Formula  Symmetry  System  Theory  Result  observed
C$_{4}$LaY  P4/mmm, #123  1/1 SL  r2SCAN-L  formation enthalpy -0.4 eV atom⁻¹  -
α-silver aluminate  -  -  hybrid DFT (HSE06)  calculated VBM–CBM gap 2.8 eV  band gap 3.2 eV (3-layer polytype, powder, diffuse reflectance)
TaNbMn2Fe2  Imm2  1 + 1 superlattice  v2-sregTM  DOS within ~0.4 eV of E$_{F}$ 1.393 states/eV per atom  -
Cu$_{3}$MnNi$_{4}$  P4/mmm, #123  -  mBEEF  magnetic moment per atom 0.7 μB per atom  -